Simulation summary

We ran PET-OMat-S (machine-learned potential) on In5NP2Sb2 (space group R3m) and found that its formation energy is 0.06 eV/atom. We ran SOGGA on Nb8Au(100) surface (space group I4/mmm, No. 139) (14.5 Å film) and found that its electron work function is 3.82 eV. We ran MACE-MPA-0 (machine-learned potential) on scandium incorporated on the zirconium sublattice (Sc_Zr) in Zr6GaBi (space group Pm-3, No. 200) (1 in 24) and found that its substitution energy E_sub is 0.03 eV. When MnFe4(001) surface (space group Fmmm, No. 69) (9.9 Å film) is calculated with r2SCAN meta-GGA, the γ_surf is 2.73 J m-2. When Zn2PAt(110) surface (space group I-42d, No. 122) (6.3 Å film) is calculated with HSE06 hybrid DFT, the γ_surf is 0.36 J m-2. When CaYPt4In2(11-20) surface (space group P-6m2, No. 187) (9.1 Å film) is calculated with HSE06 hybrid DFT, the calculated band gap Eg is 0.00 eV. When CdSiPAs(010) surface (space group Cc, No. 9) (12.2 Å film) is calculated with HSE06 hybrid DFT, the calculated lowest direct band-gap energy E_dir is 1.706 eV. When SnSi3C (space group Cm) is calculated with PET-OMAD-S (machine-learned potential), the volume per atom is 17.5 Å^3/atom. We ran HSE12 on PtNiPb2O6 (space group R3, No. 146) (remark: not the ground state) and found that its largest local spin magnetic moment μ_spin is 1.767 μ_B. When germanium incorporated on the tantalum sublattice (Ge_Ta) in rhombohedral Ba2BiTaO6 (1 in 4) is calculated with DFT (PBEsol), the largest local spin magnetic moment μ_spin is 0.048 μ_B. When a neutral lanthanum-on-silver antisite defect (La_Ag) in SrLa2Ag2Al7 (space group C2/m, No. 12) (36-atom cell, from the pure elements) is calculated with HSE06 hybrid DFT (remark: doubtful: it includes the strain energy of another functional's geometry), the formation enthalpy is 1.70 eV. We ran LDA (VWN) on CoPd (space group P3m1) and found that its electronic density of states near the Fermi level (within about 0.4 eV) is 1.140 states/eV per atom, its spin polarisation in the vicinity of the Fermi level is -47.53 % and its largest local spin magnetic moment μ_spin is 1.849 μ_B. In experiments on CoPd (alloy, Fm-3m), the ordered moment is 2 μB (for Co, neutron diffuse scattering).